First-principles data

La10 O1 Se14 (I41/acd, #142) by rev-vdW-DF2 -> unit-cell edge length a 15.892 angstrom, lattice parameter c 21.009 angstrom; vs lab value: a = 15.92, c = 21.065 Å (293 K, diffraction)